| formula | symmetry | system | functional | energy of formation [eV per atom] | measured |
|---|---|---|---|---|---|
| MoSiO5 | P21 | - | r²SCAN+rVV10 | -2.46 | - |
| tetragonal Mn2Pd | I4/mmm, No. 139 | - | r2SCAN | -0.34 | - |
| monoclinic AlSe6Zr2 | C2/m, No. 12 | - | r²SCAN+rVV10 | -1.30 | - |
| tetragonal ordered In0.5Ga0.5O | I4mm, No. 107 | - | r2SCAN | -1.58 | - |
| triclinic BiCo2Se5Y | P1, No. 1 | - | r²SCAN+rVV10 | -0.79 | - |
| orthorhombic GaHf3N5 | Cmcm, No. 63 | - | r2SCAN | -1.46 | - |
| hexagonal NaSbSr | P-62m, No. 189 | - | r²SCAN+rVV10 | -1.03 | - |
| rhombohedral O2Sb | R3m, No. 160 | - | r2SCAN | -1.35 | Sb2O4 (orthorhombic, Pna21): formation enthalpy -214 kcal/mol (298 K) |
| tetragonal Ag4O5W | I4, No. 79 | - | HSE06 | -0.89 | - |
| V4SiAs4 | Pmmn | - | r²SCAN+rVV10 | -0.52 | - |
| tetragonal As2CuIn3Se2 | P-4m2, No. 115 | - | r2SCAN | -0.46 | - |
| hexagonal B4C3HfTa2W2 | P-6m2, No. 187 | - | PBEsol | -0.61 | - |
| LaGaWO6 | R3 | - | r2SCAN | -2.64 | - |
| MgSc2Se4 spinel | - | - | r²SCAN+rVV10 | -1.83 | - |
| orthorhombic B2Co2Mn | Cmmm, No. 65 | - | r2SCAN | -0.18 | - |
| triclinic F7InPd2 | P-1, No. 2 | - | r2SCAN | -1.93 | - |
| Ti4Ru3Cu3 | P4/mmm | no spin | r2SCAN | -0.50 | - |
| rhombohedral Fe6GaN2Rh | R-3m, No. 166 | - | r2SCAN | -0.08 | - |
| tetragonal Al8Cu4Fe2Mg3Te20 | I-42m, No. 121 | - | r2SCAN | -0.49 | - |
| BaCu3O4 | Cmmm | - | HSE06 | -1.23 | - |
| orthorhombic MoNPSe3 | Pmma, No. 51 | - | r²SCAN+rVV10 | -0.18 | - |
| Al2B | P-3m1 | - | r2SCAN | 0.00 | - |
| La3NiO4 | R-3m | - | r2SCAN | -3.06 | - |
| TiAuP | C2/m | - | r²SCAN+rVV10 | -0.81 | - |
| rhombohedral Fe2MnO4 | R-3, No. 148 | - | r2SCAN | -1.74 | Fe2MnO4 (cubic, Fd-3m): formation enthalpy -1226 kJ/mol, or -1.815 eV/atom (298 K) |
| Zn3N2 | P63/mmc | - | r2SCAN | -0.01 | Zn3N2 (cubic D5_3 type, Ia-3): formation enthalpy -22.2 kJ/mol (298 K) |
| monoclinic CoO6RuZr | P21/c, No. 14 | - | r²SCAN+U | -2.01 | - |
| KVMoO6 | Cm | - | r²SCAN+rVV10 | -2.35 | - |
| NiGa | C2/m | - | r2SCAN | -0.36 | NiGa (Pm-3m): formation enthalpy -89.7 kJ/mol (give or take 0.02, by high-temperature direct synthesis calorimetry) |
| orthorhombic Ge2N3Y | Cmce, No. 64 | - | r2SCAN | -0.73 | - |
| orthorhombic Ga2Ge7 | Pmna, No. 53 | - | r2SCAN | 0.03 | - |
| monoclinic As4BaGa2La2 | P21/c, No. 14 | - | r2SCAN | -1.19 | - |